Task: estimate the PBEsol result for Hf2V2C3N (Pmmm).
Answer: incompressibility 263 GPa

Q: What does PBEsol give for VPbAsO6 (P312)?
A: The elastic stiffness c13 is 61.04 GPa, the elastic stiffness c33 is 116.8 GPa, the elastic stiffness c44 is 42.81 GPa, the Poisson's ratio ν_H in the Hill approximation is 0.320, the speed of sound (longitudinal, polycrystalline) is 5.239 km/s and the polycrystalline shear wave velocity is 2.694 km/s.

Task: estimate the DSH result for α-PbO2-type SnO2 (Pbcn) (+5.4% shear strain between [010] and [100]).
Answer: calculated lowest direct bandgap 4.297 eV
In the lab, SnO2 (Pbcn) shows a band gap of 3.74 eV (film, optical transmission).

Q: What does r2SCAN+rVV10 give for CoSc3 (P63/mmc) (at the lattice parameters of Sc3Sn) (remark: doubtful: the cells may be in different spin or electronic states, so their differences needn't come from the stated change)?
A: The DOS within ~0.2 eV of E_F is 1.635 states/eV per atom.

Task: estimate the PBEsol result for Cs2Li2HfSe4 (C222).
Answer: θ_D^el 161.5 K

Task: estimate the PBEsol result for AlMnH6 (R-3).
Answer: heat of formation 0.16 eV/atom

Task: estimate the r2SCAN result for GaAl2B2P5 (Cm).
Answer: calculated energy gap 0.82 eV

Q: What does r2SCAN give for CsPbI3 (caesium lead iodide) (I4/mcm)?
A: The heat of formation is -1.33 eV/atom.
As measured, CsPbI3 (Pnma) has a formation enthalpy of -538.9 kJ/mol, or -1.117 eV/atom (solution calorimetry in DMSO).

Task: estimate the LDA result for GaCdSbTe (R3m).
Answer: elastic stiffness c44 19.93 GPa, Poisson's ratio ν_H in the Hill approximation 0.300, speed of sound (longitudinal, polycrystalline) 3.674 km/s, polycrystalline shear wave velocity 1.962 km/s and θ_D^el 209.5 K

Q: What does HSE06+D3 give for AlInCl6 (C2) (biaxial ε_∥ = +1%, (001) plane)?
A: The V/N is 25.8 Å^3/atom.

Q: What does LDA give for Be4Cd2SOTe4 (C2) (remark: doubtful)?
A: The reciprocal of the direction-averaged inverse hole effective mass is 0.274 m_0.

Q: What does MS0 give for Ni2LaZnAs2 (P-3m1)?
A: The heat of formation is -0.70 eV/atom.